Calculated properties

r2SCAN+rVV10 predicts that IrPt2Sn in P4/mmm has an electronic density of states near the Fermi level (within about 0.2 eV) of 0.526 states/eV per atom and an average band velocity magnitude at EF of 3.465 10⁵ m/s. r2SCAN gives W3Cr5 in P4/mmm an electronic density of states near the Fermi level (within about 0.2 eV) of 0.555 states/eV per atom. BEEF-vdW gives NbMo4Si in Amm2 (+1% uniaxial strain along [001]) an electronic density of states near the Fermi level (within about 0.2 eV) of 0.854 states/eV per atom, an elastic strain energy of 0.956 meV per atom and a uniaxial tensile stress (negative in compression) of 2.118 GPa. r2SCAN+SOC predicts that Lu2S in P63mc has an electronic density of states near the Fermi level (within about 0.2 eV) of 0.796 states/eV per atom. HSEsol gives ZnZrRuRh in F-43m an electronic density of states near the Fermi level (within about 0.2 eV) of 0.495 states/eV per atom, an average band velocity magnitude at EF of 6.006 10⁵ m/s, a GH of 84.08 GPa, a polycrystalline Young's modulus (Hill) of 221.7 GPa, a stiffness matrix element C11 of 302.5 GPa and a stiffness matrix element C12 of 154.3 GPa. LDA predicts that SnMoS4 in Amm2 has an electronic density of states near the Fermi level (within about 0.2 eV) of 0.445 states/eV per atom. BLYP predicts that BaVN3 in Cmcm (under 8 GPa) has an electronic density of states near the Fermi level (within about 0.2 eV) of 0.168 states/eV per atom. r2SCAN predicts that V3SnN in Pm-3m has an electronic density of states near the Fermi level (within about 0.2 eV) of 0.965 states/eV per atom, an orientationally averaged unscreened plasma frequency of 3.452 eV and a ρ × λ (directional average) of 11.97 10⁻¹⁶ Ω m². r2SCAN gives IrPd in P4/mmm an electronic density of states near the Fermi level (within about 0.2 eV) of 1.137 states/eV per atom, an average band velocity magnitude at EF of 4.286 10⁵ m/s, an orientationally averaged unscreened plasma frequency of 7.823 eV, a basal-plane Drude plasma energy ħω_p of 7.952 eV, an intraband plasma frequency ωp (E ∥ c) of 7.559 eV and a ρ × λ (directional average) of 4.956 10⁻¹⁶ Ω m². PBEsol+SOC predicts that MgVRu2 in P4/mmm has an electronic density of states near the Fermi level (within about 0.2 eV) of 0.690 states/eV per atom and an average band velocity magnitude at EF of 3.680 10⁵ m/s. r2SCAN predicts that Cd3SnS4 in P4/mmm (fixed Pb3SnS4 cell) has an electronic density of states near the Fermi level (within about 0.2 eV) of 0.081 states/eV per atom. r2SCAN-L predicts that Lu2Pt2Al in Immm has an electronic density of states near the Fermi level (within about 0.2 eV) of 0.591 states/eV per atom. r2SCAN gives PtAuBi3 in P21/m an electronic density of states near the Fermi level (within about 0.2 eV) of 0.389 states/eV per atom. WC gives La2Rh3Al in R-3m an electronic density of states near the Fermi level (within about 0.2 eV) of 0.397 states/eV per atom. HSE03 gives ZrNb2C2 in R-3m (fixed TaNb2C2 cell) an electronic density of states near the Fermi level (within about 0.2 eV) of 0.199 states/eV per atom. HSE06 gives MgY2Sc in P4/mmm an electronic density of states near the Fermi level (within about 0.2 eV) of 0.904 states/eV per atom, an average band velocity magnitude at EF of 2.386 10⁵ m/s, a GH of 25.42 GPa, a polycrystalline Young's modulus (Hill) of 64.07 GPa, a stiffness matrix element C11 of 70.51 GPa and a stiffness matrix element C12 of 23.86 GPa. revTPSS gives HfCu4Zn in F-43m an electronic density of states near the Fermi level (within about 0.2 eV) of 0.192 states/eV per atom. When Ba2FeWO6 (I4/m) is measured, the ordered moment is 3.49 μB (for Fe, 10 K, neutron powder diffraction). v2-sregTM gives Ba2FeWO6 in Fm-3m an electronic density of states near the Fermi level (within about 0.2 eV) of 0.257 states/eV per atom, a spin polarization near EF of -100 % and a largest local magnetic moment (spin contribution) of 3.709 μB. HSE06 gives TaNbGe in Fmmm (fixed TaNbSi cell) an electronic density of states near the Fermi level (within about 0.2 eV) of 0.469 states/eV per atom. r2SCAN predicts that hcp Au in P63/mmc (+1% uniaxial strain along [11-20], other dimensions held) has an electronic density of states near the Fermi level (within about 0.2 eV) of 0.280 states/eV per atom and an average band velocity magnitude at EF of 13.97 10⁵ m/s. PBEsol gives TiZrIn in I4mm (fixed ScZrIn cell) an electronic density of states near the Fermi level (within about 0.2 eV) of 0.892 states/eV per atom, an average band velocity magnitude at EF of 2.889 10⁵ m/s, an orientationally averaged unscreened plasma frequency of 3.261 eV, a basal-plane Drude plasma energy ħω_p of 3.577 eV, an intraband plasma frequency ωp (E ∥ c) of 2.511 eV and a ρ × λ (directional average) of 15.70 10⁻¹⁶ Ω m². PBEsol+SOC predicts that SnCN2 in P63/mmc has an electronic density of states near the Fermi level (within about 0.2 eV) of 0.057 states/eV per atom. WC predicts that TaCu2 in P63/mmc has an electronic density of states near the Fermi level (within about 0.2 eV) of 0.703 states/eV per atom. r2SCAN predicts that CaZrBi2 in R-3m (+1.2% uniaxial strain along [1-100]) has an electronic density of states near the Fermi level (within about 0.2 eV) of 0.216 states/eV per atom, an average band velocity magnitude at EF of 5.503 10⁵ m/s, an elastic strain energy of 0.799 meV per atom and a uniaxial tensile stress (negative in compression) of 0.715 GPa.